orthorhombic Co2RuNi (No. 65) / DFT (PBE) (remark: doubtful: it includes the strain energy of another functional's geometry) / formation energy 0.16 eV per atom
rhombohedral AuAgSn (No. 160) / DFT (PBE) (remark: doubtful: it includes the strain energy of another functional's geometry) / formation energy 0.05 eV per atom
trigonal Cs4BiNbCl12 (No. 164) / r2SCAN meta-GGA (remark: doubtful: it includes the strain energy of another functional's geometry) / formation energy -1.82 eV per atom
orthorhombic Hf3WO8 (No. 38) / PW91 (remark: doubtful: it includes the strain energy of another functional's geometry) / formation energy -2.93 eV per atom
orthorhombic Pt3ZnO6 (No. 65) / AM05 (remark: doubtful: it includes the strain energy of another functional's geometry) / formation energy -0.74 eV per atom
ReMoS2Se2 (Pm) / PET-MAD-S 1.6 (machine-learned potential) (remark: doubtful: it includes the strain energy of another functional's geometry) / formation energy -0.57 eV per atom
rhombohedral Fe4Co3 (No. 166) / DFT (PBE) / formation energy 0.08 eV per atom
HfTaAl3C4 (P-6m2) / DFT (PBEsol) / formation energy -0.42 eV per atom
ZrSiO4 (F-43m) / DFT (PBE) / formation energy -2.96 eV per atom [observed: ZrSiO4 (I41/amd): formation enthalpy = -2024 kJ/mol, or -3.496 eV/atom (298 K, NIST-JANAF thermochemical tables)]
hexagonal Ti12Pb2TlSn (No. 187) / DFT (PBE) (remark: doubtful: it includes the strain energy of another functional's geometry) / formation energy -0.08 eV per atom
HfZrTi2O8 (P2) / WC (remark: doubtful: it includes the strain energy of another functional's geometry) / formation energy -3.32 eV per atom
trigonal Hf3Ta3Al2C4 (No. 156) / rVV10 (remark: doubtful: it includes the strain energy of another functional's geometry) / formation energy -0.65 eV per atom